First-principles data

W2Ta2Se7Te (Pm, monoclinic), Nb_Ta defect (next to 6 Se), Nb doping level: 25%; HSE06+D3(BJ) (remark: doubtful: the cells may differ in a second way, such as a distortion that only some of them made, so their differences needn't come from the stated change); mean density of states in a window of roughly ±0.4 eV centred on EF: 0.283 states/eV per atom
Cs4Ag2PBi (Amm2, orthorhombic), neutral Ag_Bi defect, relative to the pure elements, supercell of 32 atoms; r²SCAN; defect formation energy: 2.63 eV
MnSrF5 (C2/c, monoclinic); r²SCAN (remark: not the ground state); computed maximum gap around the Fermi energy: 1.258 eV; computed energy of the lowest unoccupied state relative to the highest occupied state: 0.854 eV
ZnSrO2 (R-3m, rhombohedral), (11-20) facet, 3.8 Å thick; HSE; computed bandgap: 4.37 eV; vs measured: ZnSrO2 (Pnma): band gap = 3.95 eV (nanostructure, optical absorption edge)
Zr2WMoS8 (Pm), neutral S vacancy (site 6 of 8), 24-atom cell; HISS (remark: doubtful: the average over energy may be far from the value at the Fermi level itself, and can even change the other way); mean density of states in a window of roughly ±0.4 eV centred on EF: 0.213 states/eV per atom
PdSrP (P213, cubic), In_Pd defect, substituted fraction x = 1/8; HSE; substitution energy E_sub: 1.91 eV
NiCo2La6 (P-31m, trigonal); PET-OMat-S (machine-learned potential); second-order elastic constant C44: 4.69 GPa; isotropic Poisson ratio (VRH): 0.359; polycrystalline P-wave velocity: 2.393 km s⁻¹; isotropic aggregate VS: 1.121 km s⁻¹; elastic-constant Debye temperature TD: 119.1 K
SnGa2In2O8 (C2/m, monoclinic), neutral Sn_Ga defect, periodic cell with 39 atoms; r²SCAN; mean outward NN displacement Δr around the defect: 0.055 angstrom; maximum displacement of a host atom from its unrelaxed position: 0.153 angstrom
VTa3 (Fm-3m, cubic); r²SCAN+rVV10; mean density of states in a window of roughly ±0.2 eV centred on EF: 1.458 states/eV per atom; Fermi velocity averaged over the Fermi surface: 4.767 10⁵ m/s
ScLa2Te2S2 (I4/mmm, tetragonal), (100) facet, 4.8 Å thick; GGA-PBEsol; WF: 3.44 eV
Cd3PbSe3Te (Pmm2, orthorhombic), Sb_Te defect, substituted fraction x = 1/4; r²SCAN; length of lattice vector a: 4.455 angstrom; unit cell dimension b: 9.133 angstrom; c-axis length: 6.465 angstrom; average bond length at the dopant site (4 nearest neighbors): 2.757 angstrom; relative change in mean atomic volume: -0.354 %
TiMn2Se4 (Cm, monoclinic), (010) facet, 7.0 Å thick; HISS; ionization energy: 6.11 eV
Cu5PtNi5W (Cm, monoclinic); SevenNet-l3i5 (machine-learned potential); mean atomic volume: 12.1 Å^3/atom
Pb5S2SeTe2 (Imm2, orthorhombic), (010) facet, 9.3 Å thick; revTPSS; ionization energy: 4.56 eV
Ca3Pd2Au7 (C2/m), Na substituting for Ca (20-fold site), 1 in 9; GGA-PBEsol; substitution energy E_sub: 1.61 eV
RuMoHf2 (P4/mmm, tetragonal); HSE (remark: doubtful: it includes the strain energy of another functional's geometry); formation enthalpy: -0.42 eV atom⁻¹